formula  space group  system  functional  remark  result  experiment
GaCl<sub>2</sub>I  C2/m  -  r2SCAN+D3(BJ)  without LO-TO splitting  top zone-centre optical mode 415 1/cm  -
MnCo2CuN  P4/mmm  -  GGA-PBEsol  -  incompressibility 206 GPa  -
YMoN<sub>3</sub>  Ama2  -  GGA-PBEsol  -  reciprocal of the direction-averaged inverse hole effective mass 0.829 m₀; Voigt–Reuss–Hill shear modulus 62.14 GPa; VRH Young's modulus 161.7 GPa; Hill-averaged Poisson ratio 0.301; speed of sound (longitudinal, polycrystalline) 6.449 km/s  -
Ca<sub>2</sub>Os<sub>2</sub>Ge<sub>2</sub>C  C2/m  -  GGA-PBEsol  doubtful: two programs disagree under PBEsol; without LO-TO splitting  top zone-centre optical mode 946 1/cm  -
PbRuTeO<sub>6</sub>  P312  -  r²SCAN  -  atomic volume 14.3 Å³/atom  -
Ga<sub>2</sub>Zn  C2/m  -  HISS+SOC  -  atomic volume 16.9 Å³/atom  -
ordered Si<sub>0.5</sub>Sn<sub>0.5</sub>  Fmmm  biaxially strained by +1.6% in the (010) plane, cell otherwise fixed  HSE  -  computed energy band gap 0.00 eV  -
YAlO<sub>3</sub>  R-3c  -  B3PW91  -  computed energy band gap 7.09 eV  -
zinc-blende BP  F-43m  +1% uniaxial strain along [110]  LDA (VWN)  -  computed energy band gap 1.08 eV  unstrained BP (F-43m): band gap = 2.1 eV
Fe<sub>2</sub>CoNi  F222  -  optB86b-vdW  -  magnetic moment per atom 1.80 Bohr magnetons per atom  -
BN  Fmm2  -  GW (G0W0 from HSE06)  -  computed energy band gap 5.47 eV  BN (hexagonal, P63/mmc): band gap = 6.4 eV (approximate)
TlAsF<sub>4</sub>  C2  -  r2SCANh  -  computed E<sub>g</sub>^dir 5.670 eV  -
ordered ZrS<sub>1.5</sub>Se<sub>0.5</sub>  C2/m  -  rVV10  -  E<sub>form</sub> -1.60 eV per atom  -
Sr<sub>2</sub>CdBi<sub>2</sub>  Cmc2<sub>1</sub>  -  r²SCAN  -  E<sub>form</sub> -0.89 eV per atom  -
2H-MoTe2  P63/mmc  +2.4% shear strain between [11-20] and [0001]  HSE  -  computed E<sub>g</sub>^dir 1.420 eV  unstrained MoTe2 (P63/mmc): smallest direct gap = 1.03 eV (room-temperature photoluminescence)
trigonal InGaAl4P6 (indium gallium aluminum phosphide)  P3m1, No. 156  (0001) biaxial strain, ε = -3%  GFN1-xTB (tight binding)  -  atomic volume 21.4 Å³/atom  -
BaCoNiP<sub>2</sub>  I-4m2  -  PBEsol+SOC  -  magnetic moment per atom 0.10 Bohr magnetons per atom  -
SrOBr  C2/m  3 GPa  PET-MAD-S 1.6+D3(BJ) (machine-learned potential)  -  lowest Γ-point phonon frequency excluding acoustic modes (imaginary reported as negative) 84.12 1/cm  -
CuBiS<sub>2</sub>  Pnma  3 GPa  r²SCAN  -  atomic volume 21.0 Å³/atom  CuBiS2 (Pnma) at ambient pressure: volume = 21.85 Å³/atom (diffraction)
half-Heusler ZrIrAs  F-43m  -  r2SCAN+D3(BJ)  -  atomic volume 18.9 Å³/atom  -
AgHg<sub>2</sub>BSe<sub>4</sub>  Pmn2<sub>1</sub>  -  GGA-PBEsol  -  atomic volume 23.4 Å³/atom  -
AsSeCl  C2/m  1 GPa  HSE06+D3(BJ)  -  lowest Γ-point phonon frequency excluding acoustic modes (imaginary reported as negative) 64.18 1/cm  -
Nb<sub>3</sub>C  Immm  -  GGA-PBEsol  -  electronic density of states near the Fermi level (within about 0.2 eV) 0.756 states/eV per atom; Fermi velocity averaged over the Fermi surface 3.321 10⁵ m/s; orientationally averaged unscreened plasma frequency 4.092 eV; orientation-averaged ρλ product 11.45 10⁻¹⁶ Ω m²  -
NbAl<sub>2</sub>Mn<sub>3</sub>  P4/mmm  -  LDA (VWN)  -  electronic density of states near the Fermi level (within about 0.2 eV) 1.074 states/eV per atom; spin polarisation near the Fermi level -50.29 %  -
ScWO4  Cmmm  -  HSE  doubtful: the cells may be in different spin or electronic states, so their differences needn't come from the stated change  electronic density of states near the Fermi level (within about 0.2 eV) 0.082 states/eV per atom  -
La2Rh4ZnIn5  Cmmm  -  r²SCAN  -  highest Γ-point phonon frequency of the simulation cell 243.1 1/cm  -
Ba2BiNbO6  C2/m  -  rSCAN  -  computed E<sub>g</sub>^dir 2.387 eV  Ba2BiNbO6 (double perovskite, R-3): smallest direct gap = 3.24 eV (film, UV-vis transmission and reflection)
VFeCoGa  F-43m  -  SevenNet-0 (machine-learned potential)  -  atomic volume 11.8 Å³/atom  -
NbVN  P31m  -  GGA-PBEsol  -  computed energy band gap 0.00 eV  -
MoP  P-6m2  biaxially strained by +1.5% in the (0001) plane, cell otherwise fixed  r²SCAN  -  computed energy band gap 0.00 eV  unstrained MoP (P-6m2): band gap = 0 eV (a metal, no gap)
BaAu<sub>4</sub>ZnIn  I-4m2  -  SevenNet-l3i5 (machine-learned potential)  -  atomic volume 22.1 Å³/atom  -
AgS  C2/m  -  DFT-LDA  doubtful: it relaxed to a cell whose proportions differ from the given one's by over 8%  electronic density of states near the Fermi level (within about 0.4 eV) 0.458 states/eV per atom  -